* LiGaS2 (P21): PET-OMAD-S+D3(BJ) (machine-learned potential) volume per atom 19.1 Å³/atom; vs experimental value: LiGaS2 (Pna21): volume = 19.90 Å³/atom (diffraction)
* HfSnSi2O8 (Immm): PBEsol+U volume per atom 10.0 Å³/atom
* CoCu (P6_3/mmc), biaxially strained by +0.5% in the (0001) plane: GGA-PBEsol lattice strain Δd/d_0 of the (0001) planes -0.310 %
* Zr2P2ClBr, sheet, -2% biaxial strain in its plane: GGA-PBEsol average nearest-neighbor distance 2.601 Å, thickness between the outermost atoms 7.503 Å, shortest Br–neighbor distance in the first coordination shell 2.831 Å, largest Br–ligand distance in the first coordination shell 2.831 Å
* ordered Ge0.75Si0.25 (P-3m1), biaxially strained by -1% in the (11-20) plane: PET-OMAD-S (machine-learned potential) volume per atom 21.7 Å³/atom
* Ni4N (P-43m): GGA-PBE volume per atom 10.9 Å³/atom
* ordered Ge0.25Si0.75O2 (Cmmm), biaxially strained by +0.8% in the (001) plane: GGA-PBE hole effective mass (harmonic mean over directions) 1.299 m_e
* ordered Ba0.5Sr0.5F2 (P4/mmm), (100) biaxial strain, ε_∥ = +2%, ε_⊥ = 0: GGA-PBE static dielectric constant ε_0 10.1
* Al3As2PO12 (C2), +1.6% axial strain in the [001] direction: HSEsol theoretical lowest direct band-gap energy E_dir 5.981 eV
* tetrataenite (NiFe), relaxed from Cmmm: WC total magnetic moment per atom 1.58 Bohr magnetons per atom; vs experimental value: Fe0.5Ni0.5 (alloy, Fm-3m): saturation moment per atom = 1.69 μB (experimental value quoted from Swartzendruber et al.)
* TaNO (C2/m), +2.25% uniaxial strain along [010]: HSE06@PBE theoretical lowest direct band-gap energy E_dir 3.638 eV; vs experimental value: unstrained TaNO (C2/m): smallest direct gap = 2.59 eV (powder, optical)
* α-WO3 (P4/nmm): GGA-PBEsol shear modulus (VRH average) 101.1 GPa, VRH Young's modulus 257.1 GPa, C11 352.4 GPa, C12 209.1 GPa, C13 97.16 GPa
* HfZrGe2O8 (C2/m), +1.5% uniaxial strain along [010]: r²SCAN hole effective mass (harmonic mean over directions) 1.713 m_e
* ordered Hf0.75Zr0.25O2 (C2/m), (001) biaxial strain, ε_∥ = -3%, ε_⊥ = 0: LDA E(ε) − E(0) 38.69 meV/atom, ⟨σ_∥⟩ (tension positive) -16.21 GPa
* SiO2 (I4/mmm), biaxially strained by +1% in the (001) plane: GGA-PBE conduction-band effective mass 0.58 m_e; vs experimental value: SiO2 (amorphous): electron mass = 0.5 m_e (film, tunnelling effective mass, thermally grown thin oxide, Fowler-Nordheim tunnelling)
* HfWC2 (R-3m), under uniaxial strain of +2% in the [1-100] direction, other dimensions fixed: GGA-PBE theoretical electronic band gap 0.00 eV